Calculated properties

zinc-blende CuCl [F-43m] (-1% uniaxial strain along [001]) was studied in MACE-MPA-0 (machine-learned potential) (remark: without LO-TO splitting), where its highest zone-center phonon equals 145 cm⁻¹. Measurements on unstrained CuCl (F-43m) find a highest zone-centre phonon of 166 cm⁻¹ (4.2 K, inelastic neutron scattering).

LuSiGeNbO8 [I-4m2] (at 8 GPa) was studied in GGA-PBE (remark: without LO-TO splitting), where its highest zone-center phonon equals 1047 cm⁻¹.